DFT results

Ba$_{2}$Cu(AsO$_{4}$)$_{2}$ [P-1, triclinic] by HSE06 → calculated band gap 4.14 eV
C$_{4}$H$_{4}$O$_{2}$ [P-1, triclinic] by HSE06 → calculated band gap 5.15 eV
InSiS3 [C2/m] by HSE06 → calculated band gap 2.29 eV
NiSiSe$_{3}$ [C2/m, monoclinic] by HSE06 → calculated band gap 2.01 eV
Rb$_{2}$GdIrO$_{6}$ [Fm-3m, cubic] by HSE06 → calculated band gap 0.00 eV
HfZrTiPd4As4 [Pm] by HSE06 → calculated band gap 0.00 eV
Sr$_{3}$Ce$_{2}$UAs$_{6}$ [C2/m, monoclinic] by HSE06 → calculated band gap 0.00 eV
Ba$_{3}$Pt$_{4}$Ga$_{2}$ [C2/m, monoclinic] by r²SCAN → calculated band gap 0.00 eV
BaDy2CuO5 [Pnma] by HSE06 (remark: 4f levels left out) → calculated band gap 3.75 eV
K$_{2}$TiOS$_{2}$ [C2/c, monoclinic] by HSE06 → calculated band gap 2.56 eV
Sr3LaMn4O10 [Pm] by HSE06 → calculated band gap 0.00 eV
Y4MnOSe6 [P63mc] by HSE06 → calculated band gap 2.77 eV
CsNpBS$_{4}$ [P2$_{1}$/m, monoclinic] by HSE06 → calculated band gap 1.63 eV
TlNbO(P$_{2}$O$_{7}$) [P2$_{1}$/c, monoclinic] by HSE06 → calculated band gap 4.14 eV
RbSrSnSe3 [Cmcm] by r2SCAN+rVV10 → calculated band gap 0.00 eV
C$_{22}$H$_{42}$ [P-1, triclinic] by HSE06 → calculated band gap 5.75 eV
Ce$_{4}$CI$_{2}$Br$_{3}$ [C2/m, monoclinic] by HSE06 → calculated band gap 0.00 eV
RbCdRhCl$_{6}$ [P312, trigonal] by HSE06 → calculated band gap 3.65 eV
Na$_{2}$MgSiSe$_{4}$ [I-4, tetragonal] by HSE06 → calculated band gap 3.54 eV
C$_{7}$H$_{9}$N [Fdd2, orthorhombic] by HSE06 → calculated band gap 5.24 eV
C$_{6}$H$_{16}$I$_{2}$N$_{2}$Pd [C2/c, monoclinic] by HSE06 → calculated band gap 2.68 eV
MnGaRuO$_{6}$ [P4$_{2}$nm, tetragonal] by HSE06 → calculated band gap 1.09 eV
C6H7N2NaO6 [P-1] by HSE06 → calculated band gap 4.34 eV
CsCdBr$_{3}$ [P6$_{3}$/mmc, hexagonal] by HSE06 → calculated band gap 4.12 eV; vs experimental value: optical gap = 4.1 eV (experimental value quoted from earlier work)
C$_{24}$H$_{32}$N$_{2}$O$_{4}$ [P-1, triclinic] by HSE06 → calculated band gap 1.81 eV
double perovskite La$_{2}$CoTiO$_{6}$ by HSE06 → calculated band gap 3.83 eV
Rb$_{2}$C$_{2}$O$_{4}$ [P2$_{1}$/c, monoclinic] by HSE06 → calculated band gap 6.04 eV
V(OH)$_{3}$ [P-1, triclinic] by r2SCAN+U → calculated band gap 1.08 eV
C14H11F6N2OP [P-1] by HSE06 → calculated band gap 2.85 eV
LiCu$_{3}$O$_{2}$ [Ibam, orthorhombic] by r²SCAN → calculated band gap 0.94 eV
Na$_{4}$CuAuAs$_{2}$ [C2/m, monoclinic] by HSE06 → calculated band gap 1.08 eV
anti-Ruddlesden–Popper Ba$_{4}$As$_{2}$O [I4/mmm, tetragonal] by GW (G0W0 from r2SCAN) → calculated band gap 1.62 eV